- CrNb<sub>3</sub>S<sub>6</sub> (space group #182), (10-10)-plane biaxial strain: +1.5%: r2SCAN net magnetization 0.3 μB per atom; vs measured: unstrained CrNb3S6 (sqrt3 x sqrt3 Cr-intercalated 2H-NbS2, P6322): saturation moment per atom 0.268 μB (single crystal, 2 K, M(H) magnetometry)
- FeCoB<sub>2</sub> (space group #119): LDA net magnetization 0.4 μB per atom
- KFeSe<sub>2</sub> (space group #15), (001)-plane biaxial strain: +0.75%: PBEsol net magnetization 0.0 μB per atom
- Eu<sub>2</sub>AgSi<sub>3</sub> (space group #70): PBE+U net magnetization 2.4 μB per atom